According to WC, Sr2BiNbO6 in P4/mmm has a density of states within about 0.2 eV of the Fermi level of 0.133 states/eV per atom.
According to DFT (PBEsol), SnSi4C5 in R3m has a lattice constant a of 3.176 Å, a lattice constant c of 39.13 Å, a density of 4.243 g/cm³ and a mean distance to the nearest neighbour of 1.898 Å.
Measurements on GaAs (F-43m) find a bulk modulus of 75.5 GPa (300 K, adiabatic). According to DFT (PBE), zinc-blende gallium arsenide in F-43m has a bulk modulus of 61 GPa.
According to PET-OMat-S (machine-learned potential), Ni2InBi in Pmn2_1 (uniaxial strain ∥ [010]: +2.4%) has a volume of 17.9 Å³ per atom.
At the DFT (PBEsol) level, MgZn7Te8 in Pm (uniaxial strain ∥ [100]: +2.4%) shows a lattice constant a of 7.651 Å, a lattice constant b of 4.272 Å, a lattice constant c of 14.14 Å, a density of 5.398 g/cm³, a mean distance to the nearest neighbour of 2.641 Å and a shortest distance from Mg to its first shell of neighbours of 2.736 Å.
At the DFT (PBEsol) level, a freestanding sheet of VSnSe4 (uniaxially strained in-plane by -1%, normal to a shortest lattice vector) shows a lattice constant a of 3.475 Å, a lattice constant b of 6.506 Å, a mean distance to the nearest neighbour of 2.515 Å, a height between the outermost atoms of 3.138 Å, a shortest distance from V to its first shell of neighbours of 2.459 Å and a longest distance from V to its first shell of neighbours of 2.504 Å.
At the DFT (PBE) level, Hf3ZrO8 in P-42m shows a mean electron effective mass of 0.91 electron masses.
Measurements on unstrained MoN (P63mc) find a volume of 10.01 Å³/atom (diffraction). At the DFT (PBE) level, NiAs-type molybdenum mononitride ((0001) plane strained biaxially by +2%) shows a volume of 10.5 Å³ per atom.
According to GFN1-xTB (tight binding), Ge5Si in P-3m1 has a volume of 23.9 Å³ per atom.
According to DFT (r2SCAN), LuYAl2O6 in P4/mmm (remark: doubtful: it includes the strain energy of another functional's geometry) has a formation energy of -3.53 eV per atom.
Experimentally, RbI (Fm-3m) at ambient pressure has a band gap of 6.37 eV. At the GW (G0W0 from LDA) level, B1 rubidium iodide (under an applied pressure of 1 GPa) shows a calculated band gap of 5.99 eV.
At the PBE+D3 level, MgZnO2 in I-42d (+1% biaxial strain parallel to (100), zero out-of-plane strain) shows an energy relative to the unstrained cell of 1.729 meV/atom and a mean in-plane stress, positive in tension of 2.186 GPa.